Calculated properties

We ran r²SCAN on lanthanum vanadate (I4_1/a, no. 88) (at a pressure of 1.5 GPa) (remark: without LO-TO splitting) and found that its ω_max(Γ) is 857 1/cm. When LaVO4 (monazite, P21/c) at ambient pressure is measured, the highest zone-centre phonon is 881 cm⁻¹ (infrared).

We ran r²SCAN on SrCa2Tl2As4 (C2/m, no. 12) (remark: without LO-TO splitting) and found that its ω_max(Γ) is 203 1/cm.

When Hg3ZnSeTe3 (Pmm2, no. 25) (under biaxial strain of +1.6% in the (001) plane) is calculated with Stillinger-Weber (force field) (remark: without LO-TO splitting), the ω_max(Γ) is 256 1/cm.

When mercurous fluoride (I4/mmm, no. 139) (at a pressure of 8 GPa) is calculated with r2SCAN+D3(BJ) (remark: without LO-TO splitting), the ω_max(Γ) is 338 1/cm.